{"compound": "Ru₃Co₂", "space_group": "I4/mmm", "system": "+1.2% strain applied along the [001] axis", "method": "HSEsol", "remark": "doubtful", "net spin moment [μB/atom]": 1.2}
{"compound": "Ru₆HfGe₄", "space_group": "P6̄m2", "method": "HSE06 hybrid DFT", "calculated bandgap [eV]": 0.0}
{"compound": "KAg₂BiCl₆", "space_group": "R3̄", "method": "M06-HF", "calculated minimum direct band gap [eV]": 9.901}
{"compound": "cubic perovskite potassium metaniobate", "system": "+3% strain applied along the [001] axis", "method": "vdW-DF-C09", "atomic volume [A^3/atom]": 13, "measured": "unstrained KNbO3 (P4mm): volume 12.98 Å³/atom (diffraction)"}
{"compound": "Ag₂CuSn", "space_group": "P4/mmm", "method": "HSE06 hybrid DFT", "K0 [GPa]": 84}
{"compound": "ZrNbCAs", "space_group": "P3̄m1", "system": "(101̄0) biaxial strain, ε = -1.2%", "method": "PET-OMAD-S (machine-learned potential)", "energy difference ΔE with respect to the unstrained lattice [meV atom⁻¹]": 4.665, "mean in-plane normal stress in the tension-positive convention [GPa]": -4.147}
{"compound": "Ta2MoGe2Si4", "space_group": "C222", "method": "r2SCAN meta-GGA", "ΔHf [eV per atom]": -0.3}
{"compound": "half-Heusler ScAuSn", "space_group": "F4̄3m", "method": "GGA-PBEsol", "relative energy E_rel (reference: P6̄2m structure) [meV atom⁻¹]": -149.9}
{"compound": "PbGe3Te4", "space_group": "R3m", "system": "at 3 GPa", "method": "r2SCAN meta-GGA", "atomic volume [A^3/atom]": 28}
{"compound": "AgCo₄", "space_group": "I4/m", "system": "(001) biaxial strain, ε = +3%", "method": "DFT-LDA", "net spin moment [μB/atom]": 1.3}
{"compound": "ScGe₂BiTe₅", "space_group": "P3m1", "system": "(0001) biaxial strain, ε = -1%", "method": "GW (G₀W₀@PBEsol)", "calculated bandgap [eV]": 0.9}
{"compound": "stannous telluride", "space_group": "P6₃/mmc", "method": "GGA-PBEsol", "atomic volume [A^3/atom]": 32, "measured": "SnTe (Fm-3m): volume 31.45 Å³/atom (diffraction)"}